[HSE06] GaAlAsSb (11-20) (P3m1), 8.4 Å thick: EA = 3.7 eV
[PBE] SnSi2GeO8 (Pm): hole effective mass (harmonic mean over directions) = 1.465 m_e, isotropic shear modulus μ (Hill approximation) = 134.1 GPa, Young's modulus (Voigt–Reuss–Hill average) = 335.4 GPa, ω_max(Γ) of the simulation cell = 848.8 1/cm, mixing enthalpy with respect to P2/m SnSi3O8 and P2/m SnGe3O8 = 12.65 meV atom⁻¹
[PBEsol] Co2Ni2Cu, slab model of the (001) surface, ca. 12 Å thick, in the ordered crystal's own setting: DOS near EF (about ±0.2 eV) = 1.125 states/eV per atom, spin polarization around the Fermi energy = -72.40 %, largest atomic spin magnetic moment = 1.860 μ_B
[LDA] W3TeS5 (Cm) (remark: doubtful: it includes the strain energy of another functional's geometry): mixing enthalpy with respect to R3m WS2 and R3m WTe2 = 22.30 meV atom⁻¹
[vdW-DF] sodium yttrium fluoride (11-20) (R-3m), 7.7 Å thick: surface energy σ = 0.6 J m-2
[PET-OMAD-S (machine-learned potential)] Cs2PbSnCl6 (P4/mmm): incompressibility = 24 GPa
[rev-vdW-DF2] lead(II) bromide (Cmce), two-dimensional structure, 1 layer thick: calculated bandgap = 2.8 eV [observed: bulk PbBr2 (Pnma): optical gap 3.93 eV (8 K, two-photon excitation spectroscopy)]
[PBEsol] MoWIr2O8 (P-1): average distance from Mo to its 6 nearest neighbors = 1.986 angstrom
[r²SCAN+D3(BJ)] alpha-aluminum oxide (10-11) (R-3c), 7.9 Å thick: calculated bandgap = 4.6 eV [observed: bulk Al2O3 (α, R-3c): band gap 8.8 eV (direct)]
[PBEsol] zinc gallate (I41/amd): a = 5.906 angstrom, cell parameter along the c axis = 8.350 angstrom
[PBE] TaSiC2 (P3m1), nitrogen substituting for carbon (next to 3 Si and 1 Ta), 5.56% N-doped, at a (0001) biaxial strain of +4.5% (ordered structure's axes): DOS near EF (about ±0.4 eV) = 0.408 states/eV per atom
[PBEsol] SiCO4 (P21), boron substituting for carbon, substitution level 1/4: a = 4.536 angstrom, b-axis lattice constant = 4.370 angstrom, cell parameter along the c axis = 6.199 angstrom, mean distance between the dopant and its 4 nearest neighbours = 1.474 angstrom, volume change per atom = 3.507 %
[BKS (force field)] alpha-cristobalite SiO2 (P43212), (100) surface, 7.5 Å film: surface energy σ = 1.8 J m-2 [observed: SiO2 (amorphous): mean surface energy 0.26 J/m² (296 K, total surface energy, anhydrous, heat of solution)]
[r²SCAN] GaBAl2As2Sb2 (Cm): E_f = -0.2 eV atom⁻¹
[PBEsol] HP3-silicon disulfide (110), 13.6 Å thick: EA = 4.4 eV
[SevenNet-l3i5 (machine-learned potential)] InGaAlP3 (Imm2): mean atomic volume = 23 Å³ per atom